Computed values

1. Ca4In in I4/m: r2SCAN (remark: without LO-TO splitting) top optical phonon 165 cm⁻¹
2. zinc-blende MnO: PET-OMat-S (machine-learned potential) volume 14 Å³ per atom [lab value: MnO (Fm-3m): volume 10.96 Å³/atom (diffraction)]
3. SrZn2F6 in P-31m, +2% uniaxial strain along [1-100]: r2SCAN mean transverse strain -0.822 %
4. MnCdTe2 in P-4m2: RPA@PBEsol (remark: doubtful: it includes the strain energy of another functional's geometry) energy of mixing from CdTe and MnTe in the F-43m structure -6.278 meV/atom
5. LiZrIrGe in F-43m: vdW-DF-cx (remark: without LO-TO splitting) top optical phonon 427 cm⁻¹
6. SrCu2Al in P63/mmc: HSE06 theoretical band gap 0.0 eV
7. Ca2CdI2Br4 in C2/m: r2SCAN+D3(BJ) theoretical band gap 3.2 eV
8. HfPdAgAl in F-43m, at 20 GPa: SevenNet-0 (machine-learned potential) lowest optical phonon at the zone centre (negative if imaginary) 129.0 cm⁻¹
9. In2Ga2P2SbAs in P2: vdW-DF3-opt2 energy of mixing from InGaPAs and InGaPSb in the P2221 structure 8.539 meV/atom
10. La4InAgS8 in F-43m: LDA (remark: doubtful: it includes the strain energy of another functional's geometry) energy of mixing from La5AgS8 and In5AgS8 in the F-43m structure 19.23 meV/atom
11. LiRhSe2 in R-3m: HSE06 theoretical band gap 1.5 eV
12. Sc6Co3NiZn2 in I4mm: PBEsol bulk modulus 106 GPa
13. Mg2AuGa3 in Pmm2: WC (remark: doubtful: it includes the strain energy of another functional's geometry) energy of formation -0.3 eV per atom
14. CaSiTeO6 in P-6c2: PBEsol volume 12 Å³ per atom
15. Ni3InSn2 in P6/mmm: SG4 lowest optical phonon at the zone centre (negative if imaginary) 82.46 cm⁻¹
16. PtB in P6_3/mmc: rev-vdW-DF2 volume 11 Å³ per atom [lab value: volume 9.91 Å³/atom (diffraction)]
17. NaAg2Cl3 in Immm: PBEsol lowest optical phonon at the zone centre (negative if imaginary) -80.33 cm⁻¹, mean electronic relative permittivity 4.043, long-wavelength refractive index (mean over directions) 2.011
18. HgSc4As4Se in R3m, +1.5% uniaxial strain along [11-20]: HSE06 theoretical band gap 2.1 eV
19. Mg7Se6Te in R3m: PBEsol (remark: without LO-TO splitting) top optical phonon 329 cm⁻¹
20. La2N in P4/mmm: LDA density of states within about 0.2 eV of the Fermi level 0.732 states/eV per atom, mean Fermi velocity 4.766 10⁵ m/s
21. K4H4TeS3 in P1: PBEsol mean electron mass 0.36 electron masses
22. Al3NP2 in C222: HSE06 energy of formation -0.8 eV per atom
23. Ti4C3N in Pm-3m: LDA energy of formation -1.3 eV per atom
24. Cs2PbF6 in P-3m1: r2SCAN energy of formation -2.7 eV per atom